Q: What does r²SCAN give for MgHgZn2O4 [P3m1]?
A: The volume per atom is 13 Å³ per atom.

Task: estimate the r²SCAN result for Hf2Ti2GeSi [P4mm].
Answer: volume per atom 17 Å³ per atom

Q: What does MACE-MPA-0 (machine-learned potential) give for InGaAl2N4 [C2/m] (under 4 GPa)?
A: The volume per atom is 10 Å³ per atom.

Q: What does SevenNet-0 (machine-learned potential) give for Sc3Zn2Ga [P4/mmm]?
A: The volume per atom is 19 Å³ per atom.

Q: What does GGA-PBEsol give for LaSbO4 [I41/a]?
A: The volume per atom is 14 Å³ per atom.

Q: What does GGA-PBEsol give for HfRh2Zn [Fm-3m]?
A: The volume per atom is 15 Å³ per atom.

Task: estimate the MACE-MPA-0 (machine-learned potential) result for Au2Pt [Immm].
Answer: volume per atom 17 Å³ per atom

Q: What does DFT-LDA give for LiAg2SbS4 [I-4]?
A: The volume per atom is 22 Å³ per atom.

Task: estimate the GGA-PBEsol result for InGaAlBAsN3 [P1].
Answer: volume per atom 13 Å³ per atom

Task: estimate the SG4 result for ordered Ba0.25Ca0.75Se [P4/mmm] (under 4 GPa).
Answer: volume per atom 26 Å³ per atom

As measured, unstrained SnO2 (P42/mnm) has a volume of 11.92 Å³/atom (diffraction).
Task: estimate the HISS result for cassiterite (SnO2) ([110] axis strained uniaxially by -0.8%).
Answer: volume per atom 12 Å³ per atom

Task: estimate the r²SCAN result for Cu5Si [P-62m] (-3% uniaxial strain along [11-20]).
Answer: volume per atom 11 Å³ per atom